DFT results

cubic Cl2 F6 Mo1 V1 (Fm-3m, No. 225)
functional: DFT (PBE)
remark: not the ground state
unit-cell parameter a: 8.163 Å
calculated density: 4.051 g/cm^3
average nearest-neighbor distance: 2.169 Å

eta carbide (Fe₂C), biaxially strained by +1.5% in the (100) plane
functional: DFT (PBEsol)
unit-cell parameter a: 4.188 Å
cell parameter along the b axis: 4.712 Å
c-axis lattice parameter: 2.846 Å
calculated density: 7.316 g/cm^3
average nearest-neighbor distance: 1.915 Å
shortest C–neighbor distance in the first coordination shell: 1.915 Å
measured: Fe2C (Pnnm): a = 4.318 Å (nanostructure, quoted experiment, on the paper's own axes); unstrained Fe2C (phase not stated): density 7.16 g/cm³ (X-ray density)

Ti2NbN3 (C2/m)
functional: DFT-LDA
unit-cell parameter a: 15.57 Å
cell parameter along the b axis: 2.996 Å
c-axis lattice parameter: 5.192 Å
calculated density: 6.704 g/cm^3
average nearest-neighbor distance: 2.096 Å
cell angle beta (conventional cell): 109.4 degrees

AlScTa2O8 (P2), +3% uniaxial strain along [001]
functional: DFT (PBEsol)
unit-cell parameter a: 4.595 Å
cell parameter along the b axis: 5.564 Å
c-axis lattice parameter: 5.148 Å
calculated density: 7.089 g/cm^3
average nearest-neighbor distance: 1.939 Å
shortest Sc–neighbor distance in the first coordination shell: 2.050 Å

RuCoNiSi6 (I4mm), at 6 GPa
functional: r2SCAN meta-GGA
unit-cell parameter a: 3.731 Å
c-axis lattice parameter: 16.76 Å
calculated density: 5.511 g/cm^3
average nearest-neighbor distance: 2.296 Å
shortest Co–neighbor distance in the first coordination shell: 2.263 Å
maximum first-shell bond length around cobalt: 2.289 Å

tetragonal K1 Nb2 O6 Sc1 (P4/mmm, No. 123), at a pressure of 5 GPa
functional: DFT (PBE)
unit-cell parameter a: 3.982 Å
c-axis lattice parameter: 7.875 Å
calculated density: 4.866 g/cm^3
average nearest-neighbor distance: 2.129 Å
shortest Sc–neighbor distance in the first coordination shell: 2.662 Å
maximum first-shell bond length around scandium: 2.816 Å

bismuth-IV, biaxially strained by -0.8% in the (001) plane
functional: DFT (PBEsol)
unit-cell parameter a: 11.25 Å
cell parameter along the b axis: 6.610 Å
c-axis lattice parameter: 6.583 Å
calculated density: 11.34 g/cm^3
average nearest-neighbor distance: 3.295 Å
shortest Bi–neighbor distance in the first coordination shell: 3.246 Å
measured: Bi (Cmce): a = 4.53, c = 4.87 Å (film, 1 layer, 295 K, STM, on the paper's own axes); unstrained Bi (trigonal, R-3m): density 9.79 g/cm³ (single crystal, 295 K)

Ti3SiO8 (C2/m), -1% biaxial strain in the (001) plane
functional: DFT (PBEsol)
unit-cell parameter a: 8.847 Å
cell parameter along the b axis: 5.724 Å
c-axis lattice parameter: 4.559 Å
calculated density: 4.311 g/cm^3
average nearest-neighbor distance: 1.845 Å
shortest O–neighbor distance in the first coordination shell: 1.780 Å

AuIn4 (Ccce)
functional: r2SCAN meta-GGA
unit-cell parameter a: 6.429 Å
cell parameter along the b axis: 12.07 Å
c-axis lattice parameter: 6.426 Å
calculated density: 8.741 g/cm^3
average nearest-neighbor distance: 2.860 Å
shortest Au–neighbor distance in the first coordination shell: 2.860 Å

W4Se5Te3 (P3m1)
functional: PBE+D3(BJ)
unit-cell parameter a: 3.360 Å
c-axis lattice parameter: 26.30 Å
calculated density: 9.770 g/cm^3
average nearest-neighbor distance: 2.588 Å
shortest Se–neighbor distance in the first coordination shell: 2.543 Å
maximum first-shell bond length around selenium: 2.552 Å

monoclinic ordered In₀.₂₅Ga₀.₇₅N (Cm, No. 8), biaxially strained by +1% in the (100) plane
functional: DFT (PBE)
unit-cell parameter a: 12.18 Å
cell parameter along the b axis: 3.337 Å
c-axis lattice parameter: 5.801 Å
calculated density: 6.072 g/cm^3
average nearest-neighbor distance: 1.997 Å
shortest Ga–neighbor distance in the first coordination shell: 1.949 Å

trigonal ordered Ga₀.₅Al₀.₅N (P3m1, No. 156), biaxially strained by -2% in the (0001) plane
functional: DFT (PBE)
unit-cell parameter a: 3.109 Å
c-axis lattice parameter: 15.56 Å
calculated density: 4.769 g/cm^3
average nearest-neighbor distance: 1.907 Å
shortest Al–neighbor distance in the first coordination shell: 1.894 Å
maximum first-shell bond length around aluminum: 1.904 Å

hexagonal Mn3 Si1 W2 (P6₃/mmc, No. 194), treated as non-magnetic
functional: DFT (PBEsol)
unit-cell parameter a: 4.711 Å
c-axis lattice parameter: 7.636 Å
calculated density: 12.69 g/cm^3
average nearest-neighbor distance: 2.450 Å

cubic Ga1 Li3 Sr1 Te4 (P-43m, No. 215)
functional: DFT (PBE)
unit-cell parameter a: 6.611 Å
calculated density: 3.957 g/cm^3
average nearest-neighbor distance: 2.802 Å

tetragonal Hf1 O6 Pb2 Ti1 (P4/mmm, No. 123), at a pressure of 2.5 GPa
functional: DFT (PBE)
unit-cell parameter a: 4.068 Å
c-axis lattice parameter: 8.044 Å
calculated density: 9.190 g/cm^3
average nearest-neighbor distance: 2.150 Å
shortest O–neighbor distance in the first coordination shell: 1.919 Å
maximum first-shell bond length around oxygen: 2.103 Å

Y2TaAsO8 (Cm), -1% biaxial strain in the (100) plane
functional: DFT (PBE)
unit-cell parameter a: 14.95 Å
cell parameter along the b axis: 3.768 Å
c-axis lattice parameter: 5.268 Å
calculated density: 6.296 g/cm^3
average nearest-neighbor distance: 1.948 Å
shortest O–neighbor distance in the first coordination shell: 1.743 Å

MoSeS (P-3m1), +0.8% biaxial strain in the (0001) plane
functional: r2SCAN+D3(BJ)
unit-cell parameter a: 3.259 Å
c-axis lattice parameter: 25.26 Å
calculated density: 5.918 g/cm^3
average nearest-neighbor distance: 2.470 Å
shortest S–neighbor distance in the first coordination shell: 2.422 Å
maximum first-shell bond length around sulfur: 2.423 Å

tetragonal Cr1 In1 O4 Sr1 (I4mm, No. 107)
functional: r2SCAN meta-GGA
remark: not the ground state
unit-cell parameter a: 3.833 Å
c-axis lattice parameter: 11.81 Å
calculated density: 6.095 g/cm^3
average nearest-neighbor distance: 2.024 Å

tetragonal Pb4 S5 Sn1 (I4/mmm, No. 139), at a pressure of 2 GPa
functional: DFT (PBE)
unit-cell parameter a: 4.179 Å
c-axis lattice parameter: 29.54 Å
calculated density: 7.129 g/cm^3
average nearest-neighbor distance: 2.927 Å
shortest Pb–neighbor distance in the first coordination shell: 2.932 Å
maximum first-shell bond length around lead: 3.011 Å

trigonal Se1 Te1 (P3₂21, No. 154), biaxially strained by -0.8% in the (0001) plane
functional: PBE+D3(BJ)
unit-cell parameter a: 4.134 Å
c-axis lattice parameter: 11.19 Å
calculated density: 6.213 g/cm^3
average nearest-neighbor distance: 2.682 Å
shortest Te–neighbor distance in the first coordination shell: 2.682 Å
maximum first-shell bond length around tellurium: 2.682 Å

tetragonal ordered Ni₃Ge₀.₅Si₀.₅ (P4/mmm, No. 123)
functional: DFT (PBE)
unit-cell parameter a: 3.543 Å
c-axis lattice parameter: 7.086 Å
calculated density: 8.455 g/cm^3
average nearest-neighbor distance: 2.479 Å
shortest Si–neighbor distance in the first coordination shell: 2.470 Å
maximum first-shell bond length around silicon: 2.505 Å

cubic sodium thioantimonate, at a pressure of 2 GPa
functional: r2SCAN meta-GGA
unit-cell parameter a: 6.999 Å
calculated density: 3.090 g/cm^3
average nearest-neighbor distance: 2.541 Å
shortest S–neighbor distance in the first coordination shell: 2.340 Å
maximum first-shell bond length around sulfur: 2.340 Å
volume change: -6.785 %
measured: Na3SbS4 (I-43m) at ambient pressure: a = 7.191 Å (powder XRD)

Hf2ZrTi2O10 (R3m)
functional: r2SCAN meta-GGA
unit-cell parameter a: 3.526 Å
c-axis lattice parameter: 42.47 Å
calculated density: 7.670 g/cm^3
average nearest-neighbor distance: 2.106 Å

trigonal As1 B1 In1 P1 (P3m1, No. 156)
functional: DFT (PBE)
unit-cell parameter a: 3.663 Å
c-axis lattice parameter: 6.650 Å
calculated density: 4.976 g/cm^3
average nearest-neighbor distance: 2.229 Å

RbLi4La (P6/mmm), -1% uniaxial strain along [0001]
functional: DFT (PBEsol)
unit-cell parameter a: 5.231 Å
c-axis lattice parameter: 8.768 Å
calculated density: 2.015 g/cm^3
average nearest-neighbor distance: 3.270 Å
shortest La–neighbor distance in the first coordination shell: 3.393 Å
maximum first-shell bond length around lanthanum: 3.393 Å

Sc4InN5 (C2/m), -1.6% biaxial strain in the (001) plane
functional: DFT (PBE)
unit-cell parameter a: 10.49 Å
cell parameter along the b axis: 3.179 Å
c-axis lattice parameter: 7.902 Å
calculated density: 5.229 g/cm^3
average nearest-neighbor distance: 2.219 Å
shortest N–neighbor distance in the first coordination shell: 2.197 Å

tetragonal In2 N1 Sb1 (P-4m2, No. 115), at a pressure of 3 GPa
functional: r2SCAN meta-GGA
unit-cell parameter a: 3.913 Å
c-axis lattice parameter: 6.032 Å
calculated density: 6.571 g/cm^3
average nearest-neighbor distance: 2.361 Å
avg. NN distance at the N site (4 neighbors): 2.225 Å

tetragonal Mo1 Nb1 Ru2 (I4/mmm, No. 139)
functional: DFT (PBE)
unit-cell parameter a: 4.045 Å
c-axis lattice parameter: 7.509 Å
calculated density: 10.57 g/cm^3
average nearest-neighbor distance: 2.759 Å
shortest Mo–neighbor distance in the first coordination shell: 2.759 Å
maximum first-shell bond length around molybdenum: 2.860 Å

Te5Se7 (P1), -1% biaxial strain in the (001) plane
functional: DFT (PBEsol)
unit-cell parameter a: 5.452 Å
cell parameter along the b axis: 8.122 Å
c-axis lattice parameter: 8.364 Å
calculated density: 6.106 g/cm^3
average nearest-neighbor distance: 2.560 Å
shortest Se–neighbor distance in the first coordination shell: 2.460 Å

trigonal La1 Nd1 O3 (P3m1, No. 156), biaxially strained by +1.6% in the (0001) plane
functional: DFT-LDA
unit-cell parameter a: 3.866 Å
c-axis lattice parameter: 5.801 Å
calculated density: 7.324 g/cm^3
average nearest-neighbor distance: 2.353 Å
shortest O–neighbor distance in the first coordination shell: 2.261 Å
maximum first-shell bond length around oxygen: 3.039 Å

Gd2Si3N4O3 (P-421m)
functional: PBE+U
unit-cell parameter a: 7.691 Å
c-axis lattice parameter: 5.001 Å
measured: a = 7.63, c = 4.98 Å

orthorhombic Al1 In2 P2 Sb1 (Imm2, No. 44)
functional: DFT (PBEsol)
unit-cell parameter a: 4.191 Å
cell parameter along the b axis: 4.233 Å
c-axis lattice parameter: 17.87 Å
calculated density: 4.613 g/cm^3
average nearest-neighbor distance: 2.526 Å
shortest In–neighbor distance in the first coordination shell: 2.554 Å